Within PBE, Si2N2O [Cmc21] (+2.4% uniaxial strain along [100], other dimensions held) is found to have an average electron effective mass of 0.47 m_0.
Within PBEsol, α-quartz silica ((0001) biaxial strain, ε∥ = +2.4%, ε⊥ = 0) (remark: doubtful) is found to have a direction-averaged hole mass mh (harmonic mean) of 3.515 m_0.
In the lab, unstrained Bi4Se3 (R-3m) shows a volume of 30.08 Å³/atom (diffraction). laitakarite (Bi4Se3) (-0.8% biaxial strain parallel to (0001)) was studied in PBE+D3(BJ), where its mean atomic volume equals 29.6 Å³ per atom.
HfSnO4 [P21/m] (on the lattice of HfTiO4) was studied in PBEsol (remark: doubtful), where its direction-averaged hole mass mh (harmonic mean) equals 1.847 m_0.
Within PBE+D3(BJ), ReMoSe2S2 [P3m1, #156] is found to have a Fermi-level density of states of 0.520 states/eV per atom.
Within PBEsol, Na3SbS3 (sodium thioantimonite) [R3c, #161] (pressure: 6 GPa) is found to have a mean atomic volume of 19.1 Å³ per atom.
As measured, AgI (P63mc) has a volume of 34.03 Å³/atom (diffraction). Within PBEsol, iodargyrite (silver iodide) is found to have a mean atomic volume of 33.5 Å³ per atom.
In2AlN3 [P-3m1, #164] (pressure: 8 GPa) was studied in PBEsol (remark: doubtful), where its direction-averaged hole mass mh (harmonic mean) equals 0.669 m_0.
Within HSE06@PBE, BaSrZrSnO6 [F-43m] is found to have a calculated bandgap of 6.07 eV.
SnSi4CGe4 [Imm2, #44] was studied in PBE, where its ΔEf equals 0.25 eV per atom.
Measurements on unstrained CrPO4 (Cmcm) find an ordered moment of 2.55 μB (for Cr, 5 K, powder neutron diffraction). Within rSCAN, beta-chromium phosphate (+3% biaxial strain parallel to (001)) (remark: not the ground state) is found to have a highest spin moment of any atom of 2.865 μB.
PtPd2Ni3Si3 [Pm] was studied in PBE, where its ΔEf equals -0.56 eV per atom.